Calculated properties

- Pd: GFN1-xTB (tight binding) K_0 149 GPa; vs experimental value: bulk modulus = 195 GPa (fcc, 0 K)
- Zn4BaSi3 (No. 123): SevenNet-l3i5 (machine-learned potential) K_0 58 GPa
- ordered FeGa1.5Al1.5 (No. 10): PET-OMat-S (machine-learned potential) K_0 110 GPa
- LiInO2 (Cmmm): SevenNet-l3i5 (machine-learned potential) K_0 70 GPa
- Al2WNbN4 (No. 156): PET-MAD-S 1.6 (machine-learned potential) K_0 234 GPa
- SnCuIn (No. 139): PET-MAD-S 1.6 (machine-learned potential) K_0 62 GPa
- rock-salt SnTe (No. 225): MACE-MPA-0 (machine-learned potential) K_0 38 GPa; vs experimental value: bulk modulus = 37.8 GPa (isotropic average of measured elastic constants)
- ReMoW2S8 (No. 187): GFN1-xTB (tight binding) (remark: doubtful: it relaxed to a cell whose proportions differ from the given one's by over 8%) K_0 59 GPa
- ZnCl2 (No. 137): PBE+D3(BJ) K_0 19 GPa; vs experimental value: ZnCl2 (distorted CdI2 type): bulk modulus = 45 GPa (high-pressure phase)
- NbP (No. 225): DFT (PBEsol) K_0 184 GPa; vs experimental value: NbP (I41md): bulk modulus = 207 GPa (synchrotron XRD in a diamond anvil cell)
- PbGe7 (No. 121): GFN1-xTB (tight binding) K_0 65 GPa
- MgTe (F-43m): DFT (PBE) K_0 34 GPa
- hexagonal WSi2: r2SCAN meta-GGA K_0 238 GPa; vs experimental value: WSi2 (I4/mmm): bulk modulus = 222 GPa
- CoPt2Ni (I-4m2): SevenNet-l3i5 (machine-learned potential) K_0 236 GPa
- ordered In0.5Ga0.5As (No. 156): SevenNet-l3i5+D3(BJ) (machine-learned potential) K_0 54 GPa
- BaCl2 (P-62m): DFT-LDA K_0 45 GPa; vs experimental value: BaCl2 (Pnma): bulk modulus = 47.2 GPa
- MoW5AlTa (No. 160): PET-OMat-S (machine-learned potential) K_0 247 GPa
- Hf4CN2 (No. 139): PET-MAD-S 1.6 (machine-learned potential) K_0 191 GPa
- ordered Ge0.5Si0.5O2 (No. 82): optB88-vdW K_0 36 GPa
- Al2BiScO6 (No. 146): MACE-MPA-0 (machine-learned potential) K_0 148 GPa
- GeSi9 (R3m): GFN1-xTB (tight binding) K_0 83 GPa
- Lu2O3 (No. 115): r2SCAN meta-GGA K_0 128 GPa; vs experimental value: Lu2O3 (Ia-3): bulk modulus = 139 GPa (293 K)
- Te (Pm-3m): DFT (PBEsol) K_0 59 GPa; vs experimental value: Te (P3121): bulk modulus = 23 GPa (298 K, isothermal)
- Bi3Sb (Pm): DFT (PBEsol) K_0 39 GPa
- Ni3RuSi8 (No. 123): SevenNet-l3i5 (machine-learned potential) K_0 174 GPa
- CoMnB2 (No. 11): MACE-MPA-0 (machine-learned potential) K_0 241 GPa
- MgAuSn (F-43m), on the lattice of MgCuSn: PET-OMAD-S (machine-learned potential) K_0 132 GPa
- MgLiSb (No. 129): optB88-vdW K_0 39 GPa
- Zr3TiS4Se4 (P3m1): PET-MAD-S 1.6+D3(BJ) (machine-learned potential) K_0 36 GPa
- ordered Hg0.25Mg0.75S0.75Se0.25 (No. 156): DFT (PBE) K_0 51 GPa
- Nb3Mn3Al2 (R3m): PET-OMat-S (machine-learned potential) K_0 133 GPa
- wurtzite ZnS (P63mc): PET-OMAD-S (machine-learned potential) K_0 75 GPa; vs experimental value: bulk modulus = 76 GPa (single crystal)